Calculated properties

[LAK] NaCl-type cerium mononitride, ε_biax = -0.5% in the (111) plane: average volume per atom = 17 A^3/atom [experiment: unstrained CeN (Fm-3m): volume 15.73 Å³/atom (diffraction)]
[PET-MAD-S 1.6 (machine-learned potential)] Au₅Sn [R32], ε_biax = -3% in the (112̄0) plane: average volume per atom = 18 A^3/atom [experiment: unstrained Au5Sn (R32): volume 17.88 Å³/atom (diffraction)]
[r2SCAN+rVV10] Y₂Ni₃InGe₄ [P4̄m2]: average volume per atom = 17 A^3/atom
[vdW-DF-cx] Mg₂CdZnS₄ [Cm]: average volume per atom = 23 A^3/atom
[PBEsol] Ca₂RuSbO₆ [C2/m]: average volume per atom = 12 A^3/atom
[r2SCAN] Hf2VWNi2Si6 [Cm]: average volume per atom = 14 A^3/atom
[MACE-MPA-0 (machine-learned potential)] BeCdSnGeP₄ [I4̄]: average volume per atom = 22 A^3/atom
[SevenNet-0 (machine-learned potential)] CrCoF₆ [R3̄]: average volume per atom = 14 A^3/atom